Calculated properties

MnPbCs2Br6 (P-3m1)
functional: r²SCAN
highest spin moment of any atom: 4.622 Bohr magnetons

ZnCrF6 (R-3)
functional: r²SCAN
highest spin moment of any atom: 1.732 Bohr magnetons

Mn3Mg2STe4 (R3m)
functional: HSE
remark: not the ground state
highest spin moment of any atom: 4.673 Bohr magnetons

CuSiO3 (Pmma), uniaxial [010] strain of -3%
functional: rev-vdW-DF2+U
remark: not the ground state
highest spin moment of any atom: 0.719 Bohr magnetons

CaFeOS (P21), +2.4% biaxial strain in the (100) plane, other dimensions held
functional: HISS
highest spin moment of any atom: 3.398 Bohr magnetons
E_strained − E_unstrained: 11.04 meV atom⁻¹
average in-plane stress (tensile positive): 3.939 GPa

VZrI6 (P-31m), pressure: 8 GPa
functional: mBEEF
remark: not the ground state
highest spin moment of any atom: 2.524 Bohr magnetons

NiWF6 (R-3)
functional: MGGAC
highest spin moment of any atom: 1.761 Bohr magnetons

cubic double perovskite WMnSr2O6 (Fm-3m)
functional: WC
highest spin moment of any atom: 4.333 Bohr magnetons
expt.: WMnSr2O6 (P21/c): ordered moment = 4.54 μB (for Mn, 2.4 K, neutron powder diffraction)